Simulation summary

PET-OMAD-S (machine-learned potential) run on orthorhombic silver titanium tin sulfide (AgTiSnS4) [Imma], ε_[001] = -1%, uniaxial finished: atomic volume = 20.6 Å^3/atom
r2SCAN meta-GGA run on tetragonal Cu2LuO2ScSe2 [P4mm], ε_[110] = -4.5%, uniaxial finished: atomic volume = 15.1 Å^3/atom
GFN1-xTB (tight binding) run on rhombohedral As6Ga6InSb [R3m], external pressure of 8 GPa finished: atomic volume = 22.4 Å^3/atom
DFT (PBEsol) run on rhombohedral calcium chromium bromide (CaCrBr6) [R-3] finished: atomic volume = 27.2 Å^3/atom
DFT (PBEsol) run on monoclinic Pb5S2Se2Te [C2/m] finished: atomic volume = 28.2 Å^3/atom
PET-MAD-S 1.6 (machine-learned potential) run on monoclinic calcium potassium iodide (CaK2I4) [C2/m] finished: atomic volume = 42.2 Å^3/atom
DFT (PBEsol) run on CsCl-type CoSi, ε_[111] = -1%, uniaxial finished: atomic volume = 10.4 Å^3/atom
SOGGA11 run on monoclinic zirconium tantalum tungsten carbide (ZrTa2WC4) [C2/m] finished: atomic volume = 11.5 Å^3/atom
r2SCAN meta-GGA run on orthorhombic vanadium cobalt silicide (VCoSi) [Pnma], biaxial ε∥ = +1%, (010) plane finished: atomic volume = 11.9 Å^3/atom [experiment: unstrained VCoSi (Pnma): volume 12.23 Å³/atom (293 K, diffraction)]
DFT (PBEsol) run on orthorhombic ordered Ru2Si0.5Ge0.5 [Pmc2_1] finished: atomic volume = 13.2 Å^3/atom
HSE06 hybrid DFT run on tetragonal cobalt iridium rhodium silicide (Co4IrRhSi2) [P-4m2] (remark: doubtful: it relaxed to a cell whose proportions differ from the given one's by over 8%) finished: atomic volume = 12.0 Å^3/atom
DFT (PBEsol) run on rhombohedral platinum palladium antimonide (PtPdSb4) [R-3m] finished: atomic volume = 23.3 Å^3/atom